Simulation summary

Within SevenNet-l3i5 (machine-learned potential), HfTaC₂ (space group P-3m1, no. 164) is found to have a bulk modulus of 266 GPa.
Within PBE, ordered Hf₀.₅Zr₀.₅C (space group R-3m, no. 166) is found to have a mean atomic volume of 12.8 Å³/atom.
ordered In₀.₅Sc₀.₅N (space group P3m1, no. 156) was studied in PET-OMAD-S (machine-learned potential), where its mean atomic volume equals 14.8 Å³/atom.
rock-salt CaSe (space group Fm-3m) was studied in r2SCAN, where its mean atomic volume equals 26.2 Å³/atom.
LaYCu₂O₄ (space group P2/m, no. 10) was studied in rSCAN, where its calculated bandgap equals 2.62 eV.
Within PET-OMAD-S (machine-learned potential), Li4Mg3ZnAs4 (space group P-43m) is found to have a transverse sound velocity vt of the polycrystalline aggregate of 3.180 km s⁻¹ and a θD from the mean sound velocity of 393.1 K.
Within PBEsol, WTa₂ (space group P-3m1, no. 164) is found to have an electronic density of states near the Fermi level (within about 0.2 eV) of 0.943 states/eV per atom, a mean carrier speed at the Fermi energy of 4.821 10⁵ m/s, a free-carrier plasma energy averaged over all directions of 7.241 eV, an intraband plasma energy for polarisation parallel to the basal plane of 7.263 eV, an intraband plasma energy for polarisation parallel to the c axis of 7.195 eV and a direction-averaged ρλ of 6.112 10⁻¹⁶ Ω m².
Experiment gives Be (P63/mmc) a volume of 8.11 Å³/atom (diffraction). Be (beryllium) (space group P6₃/mmc, no. 194) was studied in MACE-MPA-0 (machine-learned potential), where its mean atomic volume equals 7.8 Å³/atom.